DFT results

HSE06 run on Na2BaMgI6 (space group Pc) finished: theoretical Eg^dir = 4.37 eV, theoretical fundamental gap including spin–orbit effects = 4.05 eV
r2SCAN run on ZrTi2Mo2N5 (space group C2/m) finished: theoretical bandgap = 0.00 eV
r2SCAN run on TaOsIr (space group Cmmm) finished: critical tensile strain εc at peak stress = 28 %, c-axis ideal tensile strength σ_ideal = 56.4 GPa
r2SCAN run on HfTi2O6 (space group Pca2_1) finished: cell volume per atom = 10.7 Å³/atom
r2SCAN run on Mn3Co2Ge5 (space group P2/m) (remark: the magnetic order is undecided) finished: largest local moment = 3.26 Bohr magnetons, magnetization = 0.13 T, modulus of the electron spin polarization P(EF) = 3 %, energy change from FM to the most stable non-FM ordering = -3 meV per magnetic atom
r2SCAN run on Bi5Fe7O18 (space group C2) finished: noncollinear stabilization energy relative to the most stable collinear configuration = 7.0 meV per magnetic atom, frozen-geometry noncollinear (NCL) energy gain = 7.2 meV per magnetic atom, energy lowering from the most stable planar or collinear to a non-coplanar spin structure = 0.0 meV per magnetic atom, energy lowering from the trial's own spin structure to the most stable one found, whether collinear or non-collinear = 16.2 meV per magnetic atom, ∠(Si, Sj) for the closest spins that are neither parallel nor antiparallel = 5 degrees, net moment per magnetic atom from an unconstrained noncollinear calculation = 0.45 Bohr magnetons
r2SCAN+rVV10 run on BiB2Se6 (space group P2/c) finished: volumetric mass density = 4.71 g cm⁻³, E_hull (compound itself excluded from the hull) = 39 meV atom⁻¹, cohesive energy = 3.68 eV per atom
r2SCAN+rVV10 run on YRuO6Cl (space group Pc) finished: formation enthalpy = -1.50 eV per atom
r2SCAN run on Sr2O2(O2) (space group C2/m) finished: cell volume per atom = 17.0 Å³/atom [experimental value: Sr2O2(O2) (I4/mmm): volume 13.76 Å³/atom (diffraction)]
r2SCAN+rVV10 run on Zn2OTe (space group P4_12_12) finished: formation enthalpy = -0.90 eV per atom
r2SCAN run on V2SiO4 (space group Imma), (013) surface (remark: may be polar) finished: E_surf = 1.45 J/m²
r2SCAN+rVV10 run on Ba2Sb (space group P21/c) finished: largest local moment = 0.05 Bohr magnetons, magnetization = 0.00 T